How well do first-principles methods describe Cs2Sb4O11 (C2/m)?

Volume. In the lab it is 15.99 Å³/atom (diffraction). Calculations give 16.2 Å³/atom with HSE and 16.23 Å³/atom with r²SCAN.